Calculated properties

CdHgSe2 (P1, #1), Au_Hg (site 1 of 2), 1 out of 8; r²SCAN+rVV10; substitutional energy 1.38 eV
Li2PbO3, (010) film, about 14 Å thick; HSE; calculated band gap E_g 2.50 eV
platinum(IV) fluoride (I41md, #109); GGA-PBEsol (remark: doubtful: two programs disagree under PBEsol); V/N 13.0 Å³/atom; vs experimental value: PtF4 (Fdd2): volume = 12.71 Å³/atom (293 K, diffraction)
TaRuO4 (I41md), (110) surface, 7.2 Å film; HSE; VBM depth below vacuum 7.13 eV
CrS3Th (Pnma, #62); TM (remark: not the ground state); near-Fermi-level density of states (DOS, window half-width ≈ 0.4 eV) 0.365 states/eV per atom; spin polarization around the Fermi energy -32.06 %; largest on-site spin moment 1.977 μ_B
In3ScTi3 (10-10) surface (P63/m, #176), 14.2 Å thick film; r²SCAN; E_vac − E_F 3.68 eV
PdRhYZn (110) surface (F-43m, #216), 9.1 Å thick film; r²SCAN; average nearest-neighbor distance 2.664 Å; film thickness measured between the outermost atomic centers 7.702 Å; shortest interatomic distance d_min 2.609 Å
Sb2STe2 (R-3m), sheet, 2 layers; DFT-LDA; VBM depth below vacuum 4.97 eV
C2ScTa (Pmmn, #59); r²SCAN; cell length a 3.203 Å; lattice parameter b 4.527 Å; c lattice constant 6.479 Å
BaMnN3 (100) surface (Cmcm, #63), 4.2 Å thick film; GGA-PBEsol; average nearest-neighbor distance 1.704 Å; film thickness measured between the outermost atomic centers 3.061 Å; shortest interatomic distance d_min 1.207 Å
Hg3MgTe4 (Pmn21, #31), neutral V_Te (site 1 of 3), supercell size: 32 atoms; HSE; calculated largest E_g near the Fermi energy 1.217 eV; calculated energy gap between occupied and unoccupied states 1.217 eV
Nb8Rh (I4/mmm, #139); GGA-PBEsol; V/N 17.0 Å³/atom
CaMg3 (P63/mmc), (0001) surface, 10.6 Å film; TM; E_vac − E_F 3.57 eV
CdS3Zn2 (100) surface (Imm2, #44), 5.8 Å thick film; HSE; VBM depth below vacuum 6.60 eV
hexagonal Ga2S3 (P61), Te substituting for S (site 3 of 3), 1 in 18; PET-OMat-S (machine-learned potential); substitutional energy 0.91 eV
Au3F8 (P21/c, #14); HSE06+D3(BJ); near-Fermi-level density of states (DOS, window half-width ≈ 0.4 eV) 0.254 states/eV per atom
As4BrKO6 (P6/mmm, #191), neutral He_i, supercell size: 36 atoms; HSE; maximum host-atom displacement Δr_max 0.431 Å
Ag6Cu (Immm); GGA-PBEsol; near-Fermi-level density of states (DOS, window half-width ≈ 0.4 eV) 0.262 states/eV per atom; G_VRH 34.31 GPa; VRH-averaged elastic modulus E 94.24 GPa; polycrystalline Poisson's ratio ν (Hill average) 0.373; v_L (polycrystal) 4.009 km/s; polycrystalline transverse sound velocity 1.802 km/s
NiRh3 (111) surface (Pm-3m, #221), 8.6 Å thick film; HSE (remark: doubtful: the cells may be in different spin or electronic states, so their differences needn't come from the stated change); magnetic moment 0.74 Bohr magnetons per atom
Hf2PtS3Se3 (Cm, #8); optB88-vdW; calculated band gap E_g 0.90 eV
Tl2SeBr6 (I4/m), (101) surface, 11.8 Å film; GAM; VBM depth below vacuum 6.46 eV
ZrNbAlC (P-6m2), (11-20) surface, 6.3 Å film; HSE (remark: doubtful: it includes the strain energy of another functional's geometry); surface formation energy 2.39 J/m^2
NiPtRh2 (P4/mmm, #123), Cu_Ni, 1 out of 8; r²SCAN; substitutional energy 0.17 eV
CeNiB4 (I4/mmm), neutral Ce vacancy (21-fold site), 24-atom cell; r²SCAN+rVV10; near-Fermi-level density of states (DOS, window half-width ≈ 0.4 eV) 0.906 states/eV per atom